Formula; Space group; System; expt.; Method; Remark; Result
rock salt SnTe; Fm-3m, #225; -; volume = 31.11 Å³/atom (diffraction); r2SCAN; -; volume 32.4 Å³/atom
ordered PbS0.75Se0.25; Pmmm, #47; -; -; RPBE; doubtful: it includes the strain energy of another functional's geometry; energy relative to the I4/mmm order -0.980 meV/atom
ZrPtS4; P2/m; -; -; r2SCAN; -; calculated band gap 0.90 eV
LuAlGa2O6; Cm, #8; -; -; PBE; doubtful; hole mass (harmonic mean over directions) 0.908 m_e
Ag3AsSe3; R3c, #161; -3% biaxial strain in the (0001) plane, other dimensions held; -; r²SCAN+D4; -; hole mass (harmonic mean over directions) 0.425 m_e
Ta2C3; Pnma, #62; on the lattice of Ta2N3; -; PBEsol; -; calculated band gap 0.00 eV
SnWO5; Pmc21, #26; -; -; HSEsol; -; calculated band gap 3.48 eV
Ti3Pb; P63/mmc; +1.2% biaxial strain in the (0001) plane; -; PBEsol; -; "density of states within about 0.2 eV of the Fermi level 1.162 states/eV per atom; energy relative to the unstrained cell 2.887 meV/atom; mean in-plane stress, positive in tension 2.379 GPa"
ordered Si0.5Ge0.25Sn0.25; P-4m2, #115; -1% uniaxial strain along [001]; -; r2SCAN; -; volume 24.1 Å³/atom
ordered CdS0.5Se0.5; P3m1, #156; -; -; Stillinger-Weber (force field); -; volume 26.2 Å³/atom
ReSeO6; P6/mmm; -; -; TPSS; doubtful: it includes the strain energy of another functional's geometry; energy of formation -0.75 eV/atom
ordered Ta0.5Nb0.5VO5; P4, #75; -; -; SevenNet-0 (machine-learned potential); -; "elastic constant C44 33.02 GPa; Poisson's ratio (Hill average) 0.306; longitudinal speed of sound in a polycrystal 5.644 km/s; transverse speed of sound in a polycrystal 2.986 km/s; elastic Debye temperature 412.3 K"
TiVGeSi3; C2; -3.6% uniaxial strain along [100], other dimensions held; -; PBE; -; "mean distance to the nearest neighbour 2.506 Å; shortest distance from Ti to its first shell of neighbours 2.524 Å; longest distance from Ti to its first shell of neighbours 2.812 Å"
CrFeCN; P3m1, #156; -2.4% biaxial strain in the (0001) plane; -; PBEsol; -; calculated band gap 0.00 eV
YAlPAs; R3m, #160; on the lattice of InAlPAs; -; PBEsol; without LO-TO splitting; top optical phonon 447 cm-1
AlB2N3; Imm2, #44; +1.5% shear strain between [010] and [001]; -; mBJ; -; mean electron mass 0.43 m_e
RhAgCuIn; Pmmm, #47; -; -; SevenNet-0 (machine-learned potential); -; volume 16.2 Å³/atom
Li2Si; R-3m, #166; -3% uniaxial strain along [0001]; -; PBE; -; density of states within about 0.2 eV of the Fermi level 0.197 states/eV per atom
InSbNi2O6; R3, #146; -1% biaxial strain in the (0001) plane; unstrained InSbNi2O6 (ordered corundum derivative (Ni3TeO6 type), R3): a = 5.216, c = 14.014 Å (powder, hexagonal setting, quoted from earlier experiment); PBEsol; -; "lattice constant a 5.151 Å; lattice constant c 14.14 Å; density 6.901 g/cm³; mean distance to the nearest neighbour 2.009 Å; shortest distance from O to its first shell of neighbours 1.994 Å; longest distance from O to its first shell of neighbours 2.260 Å"
rock salt RbBr; Fm-3m, #225; +2% biaxial strain in the (001) plane, other dimensions held; unstrained RbBr (Fm-3m): static permittivity = 5 (at 2 MHz); PBEsol; -; static permittivity 5.9
Ga6AsN5; P31m, #157; +0.8% biaxial strain in the (0001) plane; -; SevenNet-0 (machine-learned potential); -; "energy relative to the unstrained cell 0.939 meV/atom; mean in-plane stress, positive in tension 1.397 GPa"
spinel CdIn2Se4; Fd-3m, #227; -; CdIn2Se4 (P-42m): density = 5.54 g/cm³ (direct experimental density, not x-ray); PBE; -; "lattice constant a 11.57 Å; density 5.635 g/cm³; mean distance to the nearest neighbour 2.723 Å; shortest distance from In to its first shell of neighbours 2.788 Å; longest distance from In to its first shell of neighbours 2.788 Å"
Fe; Fm-3m; -; -; LDA; doubtful; energy relative to the bcc structure -99.29 meV/atom
ZnGe2SnO5; P3m1, #156; -; -; optB88-vdW; -; calculated band gap 0.00 eV
MoAg; Cmmm, #65; -; -; PBEsol; -; "density of states within about 0.2 eV of the Fermi level 0.671 states/eV per atom; mean Fermi velocity 5.652 10⁵ m/s"
ordered W0.5Mo0.5S2; P-3m1, #164; -; W0.5Mo0.5S2 (alloy, P63/mmc): band gap = 1.4 eV (photoluminescence at ambient conditions); HSE06@PBE; -; calculated band gap 1.39 eV
ordered LiTa0.5Nb0.5O3; P4/m, #83; at 1.5 GPa; -; MACE-MPA-0 (machine-learned potential); -; volume 11.6 Å³/atom
Ni2InSb; Pmn21, #31; +0.75% uniaxial strain along [010]; -; PBE; -; density of states within about 0.2 eV of the Fermi level 0.389 states/eV per atom
Sc3Ga2AlN6; P3m1; +3% biaxial strain in the (0001) plane, other dimensions held; -; HSE06; -; calculated smallest direct gap 3.257 eV
Sn3Si7; R3m; -0.8% biaxial strain in the (0001) plane; -; PET-OMat-S (machine-learned potential); -; "energy relative to the unstrained cell 1.368 meV/atom; mean in-plane stress, positive in tension -1.142 GPa"
ordered In0.75Al0.25As; Pmm2, #25; -; -; PET-OMAD-S+D3(BJ) (machine-learned potential); -; "shear modulus (Hill average) 26.60 GPa; Young's modulus (Hill average) 69.77 GPa; Poisson's ratio (Hill average) 0.312; Vickers hardness (empirical estimate) 4.016 GPa; longitudinal speed of sound in a polycrystal 4.256 km/s; transverse speed of sound in a polycrystal 2.226 km/s"
delta2-MoN; -; -2% biaxial strain in the (0001) plane; unstrained MoN (P63mc): volume = 10.01 Å³/atom (diffraction); PBEsol; -; volume 9.5 Å³/atom